Simulation summary

According to r2SCAN meta-GGA, CdC2O5 (C2) has a theoretical density of 3.92 g cm⁻³, an energy above the lowest-energy combination of other phases of 109 meV atom⁻¹ and a cohesive energy E_c of 5.16 eV per atom.
According to r2SCAN+rVV10, ReCs3O5 (Cmcm) has an incompressibility of 36 GPa.
In experiments on UBaS3 (Pnma), the volume is 27.70 Å³/atom (100 K, diffraction). At the DFT (PBE) level, perovskite UBaS3 shows a volume per atom of 28.2 Å³/atom.
At the r2SCAN meta-GGA level, CrCoAgS3 (R3m) shows a theoretical density of 4.56 g cm⁻³ and a cohesive energy E_c of 3.97 eV per atom.
At the HSE06 hybrid DFT level, palmierite-type potassium strontium sulfate shows a calculated energy gap of 7.92 eV.
At the r2SCAN meta-GGA level, Ca5P3H (P63/mcm) shows a volume per atom of 21.4 Å³/atom.
At the DFT (PBE) level, ordered Zr0.2Ti0.8N (C2/m) shows a modulus of elasticity in shear of 167 GPa and a modulus of elasticity of 413 GPa.
Measurements on Ni2SbTe2 (P63/mmc) find a volume of 20.63 Å³/atom (diffraction). According to r2SCAN+rVV10, Ni2SbTe2 (P63/mmc) has a volume per atom of 20.8 Å³/atom.
In experiments on SrBe2P2O8 (strontiohurlbutite, P21/c), the density is 3.244 g/cm³ (calculated from X-ray cell, X-ray diffraction). According to r2SCAN meta-GGA, SrBe2P2O8 (R3) has a theoretical density of 2.95 g cm⁻³, an energy above the lowest-energy combination of other phases of 54 meV atom⁻¹ and a cohesive energy E_c of 5.86 eV per atom.
According to G0W0@r2SCAN, Sn2AlPO6 (P-31c) (start: r²SCAN) has a smallest direct energy gap from single-shot GW with r²SCAN orbitals and eigenvalues of 4.37 eV and an E_g,dir − E_g (G0W0 on r2SCAN) of 1.64 eV.
At the r2SCAN meta-GGA level, ZrAl2 (Fd-3m) shows a volume per atom of 17.6 Å³/atom.
At the r2SCAN+U level, paraelectric hexagonal ScMnO3 shows a formation energy of -2.96 eV per atom.
According to r2SCAN meta-GGA, CdRh2La2 (P4/mbm) has a total magnetic moment per atom of 0.00 Bohr magnetons per atom.
At the r2SCAN+rVV10 level, titanous chloride (P-62c) shows a total magnetic moment per atom of 0.00 Bohr magnetons per atom.
According to DFT (PBE), diyttrium triselenide (R-3m) has a formation energy of -1.85 eV per atom.
According to DFT (PBE), Co4Fe (Pnma) has a formation energy of 0.03 eV per atom.